2H-VS₂ / r²SCAN-L / net moment 0.31 μB/atom
TiAs₂ in P6₄22 / DFT (r2SCAN) (remark: doubtful) / density of states within about 0.2 eV of the Fermi level 0.508 states/eV per atom
WP₂ in C2/m, under uniaxial strain of -3% in the [100] direction / HSEsol / calculated band gap 0.00 eV; vs measured: unstrained WP2 (Cmc21): band gap = 0 eV (a metal, no gap)
Fe₃IrN in Pm3̄m / DFT (PBEsol) / spin polarisation near the Fermi level -10.74 % / highest zone-centre vibration of the computed cell 641.8 cm⁻¹ / largest spin moment on one atom 2.059 μB